Simulation summary

lanthanum hafnate pyrochlore by r2SCAN0 => highest Γ-point phonon frequency including LO-TO splitting 777 cm-1
α-Sn2Hg3K2S8 by SCAN => a 19.679 Å, unit-cell parameter b 10.048 Å, lattice parameter c 8.518 Å [observed: a = 19.563, b = 9.853, c = 8.467 Å (293 K, diffraction, on the paper's own axes)]